{"compound": "Ge₂SnSiO₈", "space_group": "Pmmm, No. 47", "method": "DFT (PBE)", "remark": "doubtful: it includes the strain energy of another functional's geometry", "ΔH_mix relative to GeSiO₄ (Pmmm) and GeSnO₄ (Pmmm) [meV/atom]": 28.36}
{"compound": "TiSiC2", "space_group": "R3m", "method": "GLLB-SC", "calculated minimum direct energy gap [eV]": 2.483}
{"compound": "CsCNS (100)", "space_group": "Pnma, No. 62", "system": "slab thickness = 4.0 Å", "method": "DFT (PBE)", "surface formation energy [J/m^2]": 0.10}
{"compound": "rock salt PbS (001)", "system": "slab thickness = 9.0 Å", "method": "DFT (PBEsol)", "VBM depth below vacuum [eV]": 4.58, "lab value": "PbS (Fm-3m): ionisation energy 5 eV (photoemission threshold)"}
{"compound": "ZnS", "system": "slab cut parallel to the (101̄0) plane, t ≈ 13 Å, outermost S atoms replaced with Se", "method": "DFT (PBEsol)", "electron affinity (EA) [eV]": 3.95}
{"compound": "cubic spinel CdIn₂O₄", "method": "revPBE+D3(BJ)", "calculated widest gap in the density of states around E_F [eV]": 1.164, "calculated HOMO-LUMO energy gap ΔE_HL [eV]": 1.164}
{"compound": "In3GaPSb3", "space_group": "Pmm2", "method": "PBE0", "remark": "doubtful: the step to a band edge, which was taken from another method's bands, may not hold here", "calculated bandgap [eV]": 0.00}
{"compound": "P", "system": "Ge_P in a sheet, sublattice concentration 1/32", "method": "MACE-MPA-0 (machine-learned potential)", "substitution energy E_sub [eV]": 0.32}
{"compound": "BaSnO₃", "space_group": "Cmmm, No. 65", "system": "neutral V_O (site 2 of 2), referenced to the elemental phases, 30 atoms per supercell, biaxial ε_∥ = -1.2% in (110)", "method": "MACE-MPA-0 (machine-learned potential)", "formation energy E_f [eV]": 3.91}
{"compound": "KO3Br", "space_group": "R3m", "system": "(11-20) surface, 11.8 Å film", "method": "DFT (PBEsol)", "calculated minimum direct energy gap [eV]": 4.014}
{"compound": "Lu₂TaNbO₈", "space_group": "P2, No. 3", "method": "DFT (PBE)", "volume per atom [Å^3/atom]": 12.2}
{"compound": "MoSeTe", "space_group": "P6₃mc, No. 186", "system": "two-dimensional crystal, N = 2 layers", "method": "HSE06@PBE", "remark": "doubtful", "electron affinity (EA) [eV]": 3.11}
{"compound": "Pb2HfTiO6", "space_group": "I4/m", "method": "DFT (PBE)", "ΔE_f [eV atom⁻¹]": -2.44}
{"compound": "SnPb₃Se₂Te₂", "space_group": "C2/m, No. 12", "method": "DFT (PBEsol)", "volume per atom [Å^3/atom]": 30.2}
{"compound": "MoAlSi", "space_group": "P3₂12, No. 153", "method": "DFT (PBEsol)", "mean density of states in a window of roughly ±0.4 eV centred on E_F [states/eV per atom]": 0.448}
{"compound": "cubic perovskite CsCaF₃", "space_group": "Pm3̄m, No. 221", "method": "DFT (PBE)", "G_H [GPa]": 26.70, "Young's modulus E in the Hill approximation [GPa]": 67.33, "elastic stiffness constant C11 [GPa]": 92.32, "elastic stiffness constant C12 [GPa]": 24.24, "elastic stiffness constant C44 [GPa]": 22.68, "lab value": "shear modulus 30.6 GPa (Voigt average of measured elastic constants), C11 102 GPa, C12 25.3 GPa, C44 25.5 GPa"}
{"compound": "Sn₂GeS₂Se₄", "space_group": "Cm, No. 8", "system": "two-dimensional crystal, N = 2 layers", "method": "DFT-LDA", "remark": "doubtful: the gap is so narrow that the bands may be inverted", "hole effective mass m_h* harmonically averaged over directions [m₀]": 0.341}
{"compound": "Ga₁₀AlInP₁₀As₂", "space_group": "P1, No. 1", "method": "DFT (PBE)", "hole effective mass m_h* harmonically averaged over directions [m₀]": 0.217}
{"compound": "Mg₂TiGeO₆", "space_group": "R3, No. 146", "system": "Cu_Mg (site 1 of 2), sublattice concentration 1/8", "method": "DFT (PBE)", "cell length a [Å]": 5.061, "unit-cell parameter c [Å]": 13.94, "average distance from the dopant site to its 6 nearest neighbors [Å]": 2.139, "relative variation of the volume per atom [%]": 0.074}
{"compound": "La₂FeO₂S₂", "space_group": "C2/m, No. 12", "method": "DFT (PBEsol)", "largest local spin magnetic moment μ_spin [μB]": 3.348}
{"compound": "Ni3S4", "space_group": "I41/amd", "system": "neutral S-on-Ni antisite (4-fold site), 28-atom cell, S-rich", "method": "DFT (PBEsol)", "formation energy E_f [eV]": 1.55}
{"compound": "Ce₂O₃ (0001)", "space_group": "P3̄m1, No. 164", "system": "slab thickness = 11.9 Å", "method": "DFT (PBEsol)", "remark": "doubtful", "mean density of states in a window of roughly ±0.2 eV centred on E_F [states/eV per atom]": 1.841}
{"compound": "Si₇C₄Ge₃", "space_group": "Imm2, No. 44", "system": "N_C (site 1 of 2), 12.5% N doping", "method": "DFT (PBEsol)", "mean density of states in a window of roughly ±0.4 eV centred on E_F [states/eV per atom]": 0.145}
{"compound": "HfSnO4", "space_group": "P21212", "method": "r2SCAN meta-GGA", "electron effective mass [m₀]": 0.40}